C7H8CuIN2O (P-1): calculated and measured properties

Volume: calculated: r2SCAN+rVV10 10.73 Å³/atom | expt.: 11.18 Å³/atom (153 K, diffraction)